First-principles data

PBE+D3(BJ) predicts that the neutral tin self-interstitial in TaSnSe4 (#10) (cell size N_atoms = 24) has a D(E) averaged from about 0.4 eV below to about 0.4 eV above E_F of 0.340 states/eV per atom.
r2SCAN predicts that a Ti3Ta2NbC6(100) slab (#12) (t_film = 9.3 Å) has a D(E) averaged from about 0.2 eV below to about 0.2 eV above E_F of 0.422 states/eV per atom.
WC gives ordered Rb0.5K0.5TcO4 (#82) (remark: doubtful) a hole conductivity effective mass (directional harmonic mean) of 5.801 m₀.
PBE gives Mg3LiAu2 (P-3m1) a D(E) averaged from about 0.4 eV below to about 0.4 eV above E_F of 0.282 states/eV per atom.
r2SCAN gives the (110) surface of H4NBr (P-43m) (8.4 Å film) an E_vac − E_CBM of 1.45 eV.
r2SCAN gives Pd substituting for Ir in IrSb3 (Im-3) (1 in 8) an a-axis length of 9.356 Å, an avg. dopant–NN distance (6 neighbors) of 2.673 Å and a change in average atomic volume of 0.912 %.
PBE+rVV10L gives a bcc Fe(111) slab (#229) (t_film = 5.6 Å) (remark: doubtful: it includes the strain energy of another functional's geometry) a surface formation energy of 3.18 J/m^2. As measured, Fe (Im-3m) has a mean surface energy of 2.1 J/m² (generally measured just below the melting point).
LDA predicts that the (11-20) surface of Ga2Al2As3Sb (R3m) (4.2 Å film) has an E_vac − E_VBM of 5.43 eV.
PBE+D3(BJ) predicts that a scandium atom occupying a tungsten lattice site (site 2 of 2) in ordered W0.75Mo0.25S2 (#187) (1 of 12 replaced) has a theoretical electronic gap between occupied and empty levels of 0.000 eV.
PBEsol predicts that the (010) surface of monoclinic HfO2 (P21/c) (7.7 Å film) has a theoretical direct band gap of 1.959 eV. When bulk HfO2 (monoclinic, P21/c) is measured, the smallest direct gap is 5.61 eV (powder, 300 K, diffuse reflectance).
PBEsol gives the (11-20) surface of Cs2GeCS (P-6m2) (7.1 Å film) a surface formation energy of -0.32 J/m^2.
PBEsol predicts that ordered Cd0.2Zn0.8S (#160) has a CBM effective mass of 0.16 m₀.
PBE+D3(BJ) predicts that Mg substituting for Ga (site 2 of 2) in InGa2Al3N6 (P1) (1 in 4) (remark: doubtful: it includes the strain energy of another functional's geometry) has a substitution energy E_sub of 1.14 eV.
PBEsol predicts that Ni2Au (#12) has a magnetic moment per atom of 0.36 μ_B/atom.
PBEsol gives a rock-salt ScN(001) slab (t_film = 6.7 Å) an E_vac − E_VBM of 3.54 eV.
PBE predicts that a HfPtSi(110) slab (#216) (t_film = 6.5 Å) has an E_vac − E_F of 4.13 eV.
PET-MAD-S 1.6 (machine-learned potential) predicts that Bi2Sb2Se3Te3 (Cm) has a compression modulus of 18 GPa.
PET-OMat-S (machine-learned potential) gives a neutral selenium-on-sulfur antisite defect in Pt3SSe5 (#156) (vs. pure elements, 36 atoms/cell) (remark: doubtful: it includes the strain energy of another functional's geometry) a defect formation energy of -0.02 eV.
WC gives InGa5Al2N8 (I-4m2) a theoretical widest DOS gap near the Fermi level E_F of 1.770 eV and a theoretical electronic gap between occupied and empty levels of 1.770 eV.
PBE+D3(BJ) predicts that alpha-SnO (P4/nmm) has a formation energy of -1.37 eV/atom. Experimentally, it has a formation enthalpy of -68.4 kcal/mol (single crystal, 298 K).
PBE gives cubic perovskite YAlO3 a cell volume per atom of 10.2 Å3/atom. Measurements on YAlO3 (P63/mmc) find a volume of 12.34 Å³/atom (diffraction).
PBE predicts that an ultrathin sheet of B4P3N has a largest normal-mode wavenumber at the simulation cell's Brillouin-zone center of 1090 cm-1.
revPBE+D3 gives a B1 NaH(110) slab (t_film = 8.5 Å) an E_vac − E_CBM of 1.59 eV.
r2SCAN predicts that a HfVN2(11-20) slab (#187) (t_film = 7.3 Å) has a surface formation energy of 2.21 J/m^2.
PBE gives a (11-20)-oriented film of TaNbC (thickness t ≈ 9 Å) a D(E) averaged from about 0.2 eV below to about 0.2 eV above E_F of 0.588 states/eV per atom.
r2SCAN+D3(BJ) gives an α-CdSO4(100) slab (t_film = 6.5 Å) a surface formation energy of 0.61 J/m^2.
PBEsol predicts that a neutral antimony-on-arsenic antisite defect (site 2 of 4) in ordered GaAs0.8Sb0.2 (#8) (cell size N_atoms = 30) has an average outward relaxation of the first-neighbor shell around the defect of 0.125 Å and a maximum host-atom displacement of 0.139 Å.
r2SCAN+rVV10 gives an ultrathin sheet of NiBr2 (#166) (1L) a cleavage energy E_cl of 0.23 J/m^2.
r2SCAN predicts that an InNbO4(001) slab (#13) (t_film = 5.1 Å) has a theoretical direct band gap of 3.310 eV.
PBE gives a Zr3Te2S(10-10) slab (#155) (t_film = 9.2 Å) an average nearest-neighbor distance ⟨d_NN⟩ of 2.711 Å, a film thickness t from the outermost nuclear positions of 8.315 Å and a shortest interatomic distance of 2.484 Å.
PBE+D3(BJ) gives a sheet of Hf2TiS6 (C2/m) (2 layers) an E_vac − E_CBM of 5.62 eV.
RPBE gives a B2 PdAl(110) slab (t_film = 8.7 Å) a surface formation energy of 1.03 J/m^2.